Simulation summary

We ran r²SCAN on ordered Al0.5In0.5N [P4/mmm] and found that its theoretical band gap is 1.85 eV. Experimentally, Al0.5In0.5N (alloy, wurtzite, P63mc) has an optical gap of 2.56 eV (film, sputtered on sapphire, degenerate n-type 10^20-10^21 cm-3, Burstein-Moss shifted). We ran HSE on KLiTe2 [P63/mmc] (at 3 GPa) and found that its theoretical smallest direct gap is 0.441 eV. When rocksalt zinc monoxide [Fm-3m] is calculated with r²SCAN (remark: doubtful), the elastic constant C11 is 253.2 GPa, the Poisson's ratio (Hill average) is 0.333 and the longitudinal speed of sound in a polycrystal is 6.391 km/s. Experimentally, ZnO (P63mc) has a Poisson's ratio of 0.358 (single crystal) and a longitudinal speed of sound of 6350 m/s. We ran GGA-PBEsol on AlCdS7Y3 [P63] (+1.5% biaxial strain in the (0001) plane) and found that its lattice constant a is 9.713 Å, its lattice constant c is 6.088 Å, its density is 4.210 g/cm³, its mean distance to the nearest neighbour is 2.491 Å, its shortest distance from Al to its first shell of neighbours is 2.245 Å and its longest distance from Al to its first shell of neighbours is 2.258 Å. When Co2HfPtSi4 [Pm] is calculated with SevenNet-0 (machine-learned potential), the bulk modulus is 159 GPa. We ran PET-OMAD-S (machine-learned potential) on CN3VW3 [Cm] (remark: without LO-TO splitting) and found that its highest zone-center phonon frequency is 802 cm-1. When Hf3Ni2Si3 [Cmcm] (+1.6% biaxial strain in the (010) plane, other dimensions held) is calculated with GGA-PBEsol, the density of states within about 0.4 eV of the Fermi level is 0.536 states/eV per atom, the energy relative to the unstrained cell is 9.298 meV/atom and the mean in-plane stress, positive in tension is 6.123 GPa. When MnFeNi6 [P4/mmm] (-3% biaxial strain in the (001) plane) is calculated with GGA-PBEsol, the strain normal to the (001) plane is 3.225 %. We ran GLLB-SC on 3R-molybdenum(IV) sulfide [R3m] and found that its hole mass (harmonic mean over directions) is 0.709 m_e. When MoS2 (2H, P63/mmc) is measured, the hole mass is 0.8 m_e (in the basal plane, 20 K, ARPES). When Hf7Nb2 [P-6m2] is calculated with GGA-PBE, the volume is 21.5 Å³/atom. We ran HSE06@PBE on ordered RuGe0.25Si0.75 [R3] (+0.75% uniaxial strain along [0001]) (remark: doubtful: the step to a band edge, which was taken from another method's bands, may not hold here) and found that its theoretical band gap is 0.26 eV. We ran PBE+D3(BJ) on BiSbTe3 [R3m] and found that its formation energy is -0.17 eV/atom.